DFT results

1. Co3La2Ge in R-3m: HSE06 hybrid DFT calculated band gap 0.00 eV
2. V2Nb2CN3 in Pm: HSE06 hybrid DFT calculated band gap 0.00 eV
3. Fe2BaSi2N in I4/mmm: HSE06 hybrid DFT calculated band gap 0.00 eV
4. Al2Pd3 in I4/mmm: LAK calculated band gap 0.00 eV
5. La3As2Bi in P-3m1: PBEsol+SOC calculated band gap 0.00 eV
6. GaCuCl4 in I-4, ε_biax = +2% in the (001) plane: DD-r²SCANH calculated band gap 5.67 eV
7. BeHgCd2S4 in R3m, on the lattice of BeHgZn2S4: DFT (PBEsol) calculated band gap 1.04 eV
8. gamma-indium(II) selenide in R3m, +3.38% shear deformation between [1-100] and [11-20]: HSE06+D3 calculated band gap 1.21 eV [observed: unstrained InSe (γ, R3m): band gap = 1.25 eV (single crystal, 298 K, PL peak energy, exfoliated multilayer flake about 20 nm thick, photoluminescence)]
9. Y2Sc2GaN5 in Immm: RS-DDH calculated band gap 1.32 eV
10. TaZr2SiC4 in P3m1, ε_biax = +3% in the (11-20) plane: r2SCAN meta-GGA calculated band gap 0.00 eV
11. KRbSe in P42/mmc: B3LYP calculated band gap 3.04 eV
12. ordered GaP0.4Sb0.6 in Imm2, cell parameters taken from In5P2Sb3: HSE06 hybrid DFT calculated band gap 0.00 eV [observed: GaP0.4Sb0.6 (alloy, zinc blende, F-43m): band gap = 1.04 eV (film, 300 K, spectroscopic ellipsometry)]
13. ZnHg2MgS4 in I-42m: PBEsol0+SOC calculated band gap 2.47 eV
14. BiRh4Mn4Sb3 in P-43m: DFT (PBEsol) calculated band gap 0.00 eV
15. MgCdSSe in R3m: DFT-LDA calculated band gap 1.11 eV
16. ordered MgS0.8Se0.2 in R3m: HSE06 hybrid DFT calculated band gap 3.73 eV
17. Cd3Ir2Fe in P4/mmm, cell parameters taken from FeIr2Al3: MS2 calculated band gap 0.00 eV
18. InSi3C3N in Pm: DFT-LDA calculated band gap 2.18 eV
19. AlCuScLi in F-43m, cell parameters taken from LiScAuAl: r2SCAN meta-GGA calculated band gap 0.00 eV
20. Pb3S2Se in Immm: HSE06 hybrid DFT calculated band gap 0.85 eV
21. Al2NbCu in P4/mmm: MS1 calculated band gap 0.00 eV
22. SnPb3S4 in R-3m, at 4 gigapascals: HSE06 hybrid DFT calculated band gap 0.22 eV
23. CdSbO2Cl in P21/m: r2SCAN meta-GGA calculated band gap 2.88 eV
24. B2AsSb in R3m: GW (G₀W₀@HSE06) calculated band gap 1.35 eV